Q: What does HSE06 give for rhombohedral Ba2IrGa (R3m)?
A: The volume is 37.8 Å³/atom.

Q: What does PET-MAD-S 1.6 (machine-learned potential) give for SrMgCu2Ga2 (P-3m1)?
A: The volume is 19.4 Å³/atom.

Q: What does TM give for orthorhombic ScAu3 (Pmmn)?
A: The volume is 17.6 Å³/atom.

Task: estimate the r²SCAN result for monoclinic Ca2IrRhSi2 (P21/m).
Answer: volume 19.6 Å³/atom

Q: What does r²SCAN give for monoclinic Ta4W3 (Cm)?
A: The volume is 17.0 Å³/atom.

Task: estimate the HSE06 result for monoclinic ordered Cs1.5Rb0.25K0.25AuP (Cm).
Answer: volume 34.5 Å³/atom

Q: What does PBEsol give for trigonal Sc2ZrN3 (P-3m1)?
A: The volume is 11.3 Å³/atom.

Task: estimate the HSE06 result for InAl2P2Sb (I-4m2).
Answer: volume 24.9 Å³/atom

Task: estimate the MACE-MPA-0 (machine-learned potential) result for tetragonal Ba3PdO4 (I4/mmm).
Answer: volume 19.1 Å³/atom

In experiments on Ag3AsO4 (P-43n), the volume is 14.31 Å³/atom (diffraction).
Q: What does r²SCAN give for rhombohedral Ag3AsO4 (R3c)?
A: The volume is 14.5 Å³/atom.

Q: What does PET-OMAD-S (machine-learned potential) give for tetragonal YCu4 (I4/mmm)?
A: The volume is 14.9 Å³/atom.

Task: estimate the PBE0 result for tetragonal Cs2InBr4Cl (I4mm).
Answer: volume 42.2 Å³/atom